Simulation summary

GGA-PBE gives AlN (F-43m) (remark: without LO-TO splitting) a highest-frequency Γ mode without LO–TO splitting of 637 cm^-1. Experiment gives AlN (F-43m) a highest zone-centre phonon of 646 cm⁻¹ (film, infrared spectroscopic ellipsometry).
MACE-MPA-0 (machine-learned potential) predicts that rock-salt YSb (Fm-3m, no. 225) (in the unit cell of YBi) (remark: without LO-TO splitting) has a highest-frequency Γ mode without LO–TO splitting of 125 cm^-1.
GGA-PBEsol predicts that perovskite BaZrS3 (Pnma) (+3% biaxial strain in the (100) plane) (remark: without LO-TO splitting) has a highest-frequency Γ mode without LO–TO splitting of 356 cm^-1.
PET-OMat-S (machine-learned potential) gives a sheet of HfPtS4 (remark: without LO-TO splitting) a highest-frequency Γ mode without LO–TO splitting of 331 cm^-1.